Computed values

1. CuMnO₂ in C2/m, +1.5% uniaxial deformation along [010]: GGA-PBE maximum site-projected spin moment 3.661 Bohr magnetons; vs expt.: CuMnO2 (C2/m): ordered moment = 3.03 μB (for Mn, roughly, at 4 K, by neutron diffraction, on a powder)
2. CaNi4O8 in R-3m, -2.4% biaxial strain in the (0001) plane: GGA-PBE maximum site-projected spin moment 1.197 Bohr magnetons, strain energy 13.36 meV per atom, half-trace of the in-plane stress tensor (compression negative) -6.992 GPa
3. DyPtBi in F4̄3m, biaxially strained by -0.75% in the (001) plane: GGA-PBE maximum site-projected spin moment 4.669 Bohr magnetons, strain energy 1.329 meV per atom, half-trace of the in-plane stress tensor (compression negative) -1.028 GPa
4. rhombohedral BiFeO₃ in R3c, biaxially strained by +1.5% in the (0001) plane: PBE+U maximum site-projected spin moment 4.061 Bohr magnetons; vs expt.: unstrained BiFeO3 (perovskite, R3c): ordered moment = 3.7 μB (for Fe, neutron diffraction)
5. TiBiSc2O6 in R32, at 2 GPa: AM05+U maximum site-projected spin moment 0.400 Bohr magnetons
6. Cd4Mn7CoO16 in P-4m2: PBE+U maximum site-projected spin moment 4.360 Bohr magnetons
7. NaCoHf2F11 in C2/m: r²SCAN maximum site-projected spin moment 2.800 Bohr magnetons
8. FeNiO₂ in C2/m, +0.5% uniaxial deformation along [010]: GGA-PBEsol maximum site-projected spin moment 3.310 Bohr magnetons, strain energy 0.136 meV per atom, σ_uniaxial (tensile > 0) 0.642 GPa
9. Bi₂FeAlO₆ in R3, -1.5% [0001] uniaxial strain, lateral dimensions fixed: GGA-PBEsol (remark: not the ground state) maximum site-projected spin moment 3.950 Bohr magnetons, strain energy 1.650 meV per atom, σ_uniaxial (tensile > 0) -2.723 GPa
10. Li₅NiF₈ in C2/m: r²SCAN maximum site-projected spin moment 2.200 Bohr magnetons
11. O'3-NaNiO₂: r²SCAN maximum site-projected spin moment 0.864 Bohr magnetons; vs expt.: ordered moment = 1 μB (monoclinic Jahn-Teller distorted layered structure, powder, for Ni, neutron diffraction)
12. NaSc₂FeO₆ in R3̄, in the NaLa₂FeO₆ lattice: GGA-PBEsol maximum site-projected spin moment 2.285 Bohr magnetons